Computed values

1. monoclinic AlSc5N6 (space group C2/m, monoclinic): PBEsol mass density 4.322 g/cc, avg. NN distance r_NN 2.178 Å, a-axis lattice constant 10.34 Å, b-axis lattice constant 3.120 Å, c-axis lattice parameter 8.855 Å, lattice angle β of the conventional cell 115.4 °
2. trigonal GaInPSb (space group P3m1, trigonal): PBE mass density 4.973 g/cc, avg. NN distance r_NN 2.518 Å, a-axis lattice constant 4.290 Å, c-axis lattice parameter 7.065 Å, mean bond length between the Ga site and its 4 nearest neighbours 2.593 Å
3. hexagonal TiLa2N2S2 (space group P-6m2, hexagonal): r²SCAN mass density 5.199 g/cc, avg. NN distance r_NN 2.424 Å, a-axis lattice constant 3.608 Å, c-axis lattice parameter 11.84 Å, mean bond length between the Ti site and its 3 nearest neighbours 2.083 Å
4. hexagonal Ir3LaSi2 (space group P6/mmm, hexagonal): PBE mass density 12.54 g/cc, avg. NN distance r_NN 2.599 Å, a-axis lattice constant 5.649 Å, c-axis lattice parameter 3.700 Å, mean bond length between the Ir site and its 4 nearest neighbours 2.466 Å
5. trigonal Zn2HgCdSe4 (space group P3m1, trigonal), P3m1 configuration, 30% heteroatomic pairs: PBEsol mass density 6.203 g/cc, avg. NN distance r_NN 2.507 Å, a-axis lattice constant 4.136 Å, c-axis lattice parameter 27.45 Å
6. AuCu3-type ScIn3 (space group Pm-3m): PBEsol mass density 7.308 g/cc, avg. NN distance r_NN 3.151 Å, a-axis lattice constant 4.456 Å, mean bond length between the In site and its 12 nearest neighbours 3.151 Å [experimental value: a = 4.477 Å (Cu3Au type)]
7. monoclinic Zr3Ge3N8 (space group C2, monoclinic): r²SCAN mass density 5.603 g/cc, avg. NN distance r_NN 1.890 Å, a-axis lattice constant 9.646 Å, b-axis lattice constant 7.554 Å, c-axis lattice parameter 6.793 Å, lattice angle β of the conventional cell 133.7 °
8. trigonal Al2GaInP4 (space group P3m1, trigonal), P3m1 configuration, 30% heteroatomic pairs: PBEsol mass density 3.493 g/cc, avg. NN distance r_NN 2.385 Å, a-axis lattice constant 3.921 Å, c-axis lattice parameter 25.87 Å
9. hexagonal MoVSe4 (space group P-6m2, hexagonal): rev-vdW-DF2 mass density 6.319 g/cc, avg. NN distance r_NN 2.516 Å, a-axis lattice constant 3.311 Å, c-axis lattice parameter 12.81 Å, mean bond length between the V site and its 6 nearest neighbours 2.491 Å
10. platinum, (001)-plane biaxial strain: -1%: PBE mass density 20.86 g/cc, avg. NN distance r_NN 2.777 Å, shortest Pt–neighbor distance in the first coordination shell 2.777 Å, longest center-to-vertex distance in the Pt coordination polyhedron 2.812 Å, out-of-plane strain normal to (001) 1.484 % [experimental value: unstrained Pt (fcc, Fm-3m): density = 21.47 g/cm³ (298 K)]
11. MnFe (space group Pm-3m): PBE mass density 8.285 g/cc, avg. NN distance r_NN 2.434 Å, a-axis lattice constant 2.811 Å, mean bond length between the Mn site and its 8 nearest neighbours 2.434 Å
12. tetragonal MgKSb (space group P4/nmm, tetragonal): PBEsol mass density 3.304 g/cc, avg. NN distance r_NN 3.133 Å, a-axis lattice constant 4.774 Å, c-axis lattice parameter 8.169 Å, mean bond length between the Sb site and its 4 nearest neighbours 2.906 Å [experimental value: a = 4.812, c = 8.202 Å]
13. trigonal AlY2InN4 (space group P3m1, trigonal), P3m1 configuration, 10% heteroatomic pairs: PBEsol mass density 5.081 g/cc, avg. NN distance r_NN 2.086 Å, a-axis lattice constant 3.568 Å, c-axis lattice parameter 22.27 Å
14. tetragonal Pb2STe (space group P4/mmm, tetragonal): PBEsol mass density 7.987 g/cc, avg. NN distance r_NN 3.097 Å, a-axis lattice constant 4.379 Å, c-axis lattice parameter 6.224 Å, d_min(Pb–any atom) 3.097 Å
15. Ca2RuO4 (space group I4/mmm): PBE mass density 4.559 g/cc, avg. NN distance r_NN 2.044 Å, a-axis lattice constant 3.819 Å, c-axis lattice parameter 12.25 Å, mean bond length between the Ca site and its 9 nearest neighbours 2.629 Å
16. monoclinic TaGaN2O (space group C2/m, monoclinic): PBEsol mass density 8.164 g/cc, avg. NN distance r_NN 1.933 Å, a-axis lattice constant 7.594 Å, b-axis lattice constant 7.928 Å, c-axis lattice parameter 5.132 Å, lattice angle β of the conventional cell 129.1 °
17. rhombohedral TaNbLi2O6 (space group R-3, rhombohedral), R-3 configuration, 100% heteroatomic pairs: PBE mass density 5.544 g/cc, avg. NN distance r_NN 1.960 Å, a-axis lattice constant 5.250 Å, c-axis lattice parameter 28.89 Å
18. HfPtS4 (space group P2/m): PBE+D3(BJ) mass density 7.035 g/cc, avg. NN distance r_NN 2.441 Å, a-axis lattice constant 5.634 Å, b-axis lattice constant 3.590 Å, c-axis lattice parameter 5.862 Å, lattice angle β of the conventional cell 92.31 °
19. trigonal carbon dioxide (space group P3221, trigonal): PBEsol mass density 3.397 g/cc, avg. NN distance r_NN 1.394 Å, a-axis lattice constant 4.028 Å, c-axis lattice parameter 4.593 Å, d_min(C–any atom) 1.394 Å [experimental value: CO2 (dry ice, Pa-3): density = 1.56 g/cm³]
20. triclinic Cd4AsPCl2 (space group P1, triclinic): PBEsol mass density 4.662 g/cc, avg. NN distance r_NN 2.513 Å, a-axis lattice constant 8.099 Å, b-axis lattice constant 8.261 Å, c-axis lattice parameter 8.396 Å
21. orthorhombic Ga2Tl2SeTe3 (space group Cmmm, orthorhombic): PBE mass density 6.700 g/cc, avg. NN distance r_NN 2.804 Å, a-axis lattice constant 12.04 Å, b-axis lattice constant 12.17 Å, c-axis lattice parameter 6.832 Å
22. tetragonal InKSe2 (space group I-42d, tetragonal): PBEsol mass density 4.078 g/cc, avg. NN distance r_NN 2.746 Å, a-axis lattice constant 7.506 Å, c-axis lattice parameter 9.016 Å, mean bond length between the K site and its 4 nearest neighbours 3.236 Å
23. SnGeSi4 (space group C2221): PBEsol mass density 3.730 g/cc, avg. NN distance r_NN 2.417 Å, a-axis lattice constant 5.658 Å, b-axis lattice constant 16.92 Å, c-axis lattice parameter 5.648 Å
24. cubic cobalt (space group Fm-3m, cubic): PBEsol (remark: doubtful) mass density 9.425 g/cc [experimental value: density = 8.8 g/cm³ (fcc, 298 K)]